First-principles data

Within PBE, Nb substituting for Ti in TiO2 [Pnma] (1 in 8) is found to have a calculated widest band gap in the vicinity of the Fermi level of 2.762 eV and a calculated energy gap between occupied and unoccupied states of 0.000 eV. As measured, undoped TiO2 (phase not stated) has a band gap of 3.2 eV.

ordered In0.5Al0.5P [P-4m2] was studied in WC, where its calculated widest band gap in the vicinity of the Fermi level equals 1.355 eV and its calculated energy gap between occupied and unoccupied states equals 1.355 eV. Experimentally, In0.5Al0.5P (zincblende random alloy, F-43m) has a smallest direct gap of 2.6 eV (film, low-temperature optical absorption).